crystal & space group & case & theory & remark & result & experimental value \\
\hline
tetragonal VPt3Zn2 & P4/mmm & +1.6% (001) biaxial strain, out-of-plane dimension fixed & r2SCAN & - & mean nearest-neighbor separation 2.691 Å; d_min(Pt–first shell) 2.689 Å; first-shell Pt bond distance (max.) 2.830 Å & - \\
rhombohedral Sn4C3O & R-3m & - & r2SCAN & - & density ρ 7.775 g/cm³; mean nearest-neighbor separation 2.356 Å; lattice parameter a 3.420 Å; c-axis lattice parameter 33.34 Å; mean distance between the tin site and the 6 closest atoms 2.417 Å & - \\
Sc5Bi4S & I4/mmm & on the lattice of Sc5Sb4S & PBEsol & - & bulk modulus K 87 GPa & - \\
monoclinic Nb2Re2S7Te & Pm & +1% [010] uniaxial strain & HSE06+D3 & - & theoretical band gap 1.03 eV & - \\
3R-WS2 & R3m & +1.5% shear strain between [1-100] and [11-20] & GFN1-xTB (tight binding) & - & directionally averaged hole effective mass (harmonic mean) 0.601 m₀; total energy per atom referenced to zero strain 1.000 meV atom⁻¹; τ 1.259 GPa & WS2 (single layer, P63/mmc): hole mass = 0.4 m_e (monolayer, film, 110 K, ARPES) \\
monoclinic Ga4TaNb3O16 & C2 & uniaxial [001] strain of -3.6%, laterally clamped & r2SCAN & - & total energy per atom referenced to zero strain 15.96 meV atom⁻¹; axial stress under uniaxial loading (tensile positive) -13.28 GPa & - \\
tetragonal CaCuFeGe2 & I-4m2 & (001)-plane biaxial strain: -1.2% & SevenNet-l3i5 (machine-learned potential) & not the ground state & total energy per atom referenced to zero strain 1.611 meV atom⁻¹; direction-averaged in-plane stress σip (positive for tension) -1.261 GPa & - \\
monoclinic Pb2Cd2HgSe5 & Cm & - & MACE-MPA-0 (machine-learned potential) & - & enthalpy of formation -0.44 eV atom⁻¹ & - \\
orthorhombic Fe3Ni & Cmmm & - & PET-OMat-S (machine-learned potential) & - & V/N 11.4 Å³/atom & - \\
Cs2InH5 & P4/mmm & - & PET-OMAD-S (machine-learned potential) & without LO-TO splitting & top zone-centre optical mode 1331 cm⁻¹ & - \\
orthorhombic MgSnPSb & I212121 & in the MgSnPAs lattice & HSE06 & - & CBM effective mass 0.22 m₀ & - \\
NiCuAl2 & P4/mmm & +2% biaxial strain in the (001) plane & LDA & - & DOS within ~0.2 eV of EF 0.235 states/eV per atom; mean Fermi speed 9.236 10⁵ m/s; total energy per atom referenced to zero strain 4.793 meV atom⁻¹; direction-averaged in-plane stress σip (positive for tension) 3.709 GPa & - \\
α′-Ag3In & Pm-3m & +1.2% uniaxial strain along [110] & r2SCAN & - & V/N 18.4 Å³/atom & unstrained Ag3In (Pm-3m): volume = 17.79 Å³/atom (diffraction) \\
tetragonal Ag5SnSb & P4/mmm & - & optPBE-vdW & - & theoretical band gap 0.00 eV & - \\
triclinic CuAs2O6 & P-1 & uniaxial [010] strain of -2.4%, laterally clamped & rev-vdW-DF2 & - & theoretical band gap 0.70 eV & - \\
hexagonal Nb2Mn3Au & P63/mmc & - & HSE06 & - & V/N 14.0 Å³/atom & - \\
rhombohedral Mn3Sn2Se2 & R-3m & - & HSE06 & - & magnetization M 1.41 μB per atom & - \\
monoclinic Sr2Al3GaSe8 & Pm & - & r2SCAN & - & theoretical band gap 3.10 eV & - \\
monoclinic C5H5ClIN & P21/m & -0.75% [001] uniaxial strain & rVV10 & doubtful & CBM effective mass 2.19 m₀ & - \\
orthorhombic La2Ir3Pd4 & Fmmm & - & MACE-MPA-0 (machine-learned potential) & - & V/N 19.0 Å³/atom & - \\
triclinic C14H14N4O6 & P-1 & - & LDA & - & theoretical band gap 1.87 eV & - \\
hexagonal Pb3Si3N8 & P-6 & (0001)-plane biaxial strain: +0.8% & GW (G0W0@r²SCAN) & - & theoretical band gap 1.01 eV & - \\
TaWNiAl5 & Pmm2 & - & HSE06 & - & lowest zone-center optical phonon frequency (negative if imaginary) 110.0 cm⁻¹ & - \\
hexagonal BaZnSi & P63/mmc & - & MACE-MPA-0 (machine-learned potential) & - & V/N 27.4 Å³/atom & volume = 26.90 Å³/atom (diffraction) \\
trigonal TiSn2Pt2Se10 & P3m1 & - & rev-vdW-DF2 & - & V/N 23.1 Å³/atom & - \\
rhombohedral KAgC2N2 & R-3m & - & PET-MAD-S 1.6 (machine-learned potential) & - & V/N 23.8 Å³/atom & KAgC2N2 (P-31c): volume = 23.02 Å³/atom (diffraction) \\
Ba3Co & Cmmm & - & LDA & - & DOS within ~0.2 eV of EF 1.110 states/eV per atom; mean Fermi speed 2.305 10⁵ m/s & - \\
triclinic C12H10Br2CdN2O4 & P-1 & - & OFR2 & doubtful & CBM effective mass 7.25 m₀ & - \\
orthorhombic SnGeO4 & Cmmm & +2.4% (100) biaxial strain, out-of-plane dimension fixed & HSE06 & - & theoretical minimum direct energy gap 2.344 eV & - \\
monoclinic Al5P3As2 & C2 & in the Ga5P3As2 lattice & PBEsol & doubtful & CBM effective mass 0.31 m₀ & - \\
cubic SrMgYTaO6 & F-43m & in the BaMgYTaO6 lattice & rMS-RPBEl & - & CBM effective mass 0.86 m₀ & - \\
hexagonal LaPdAs & P-6m2 & - & PET-MAD-S 1.6 (machine-learned potential) & - & G_VRH 37.81 GPa; polycrystalline Young's modulus (Hill) 98.58 GPa; elastic stiffness constant C11 152.6 GPa; elastic stiffness constant C12 77.80 GPa; elastic stiffness constant C13 46.96 GPa; elastic stiffness constant C33 118.9 GPa & - \\